Calculated properties

1. H6MgSr2 (space group P-3m1), under uniaxial strain of +2% in the [11-20] direction: HSE06 lattice parameter a 5.485 Å, unit cell dimension c 4.169 Å, density ρ 3.109 g/cm3, average nearest-neighbor distance 2.084 Å, minimum distance from H to its nearest neighbors 1.937 Å, maximum distance from H to its first-shell neighbors 1.961 Å; vs measured: unstrained H6MgSr2 (P-3m1): a = 5.561, c = 4.171 Å (293 K, powder diffraction)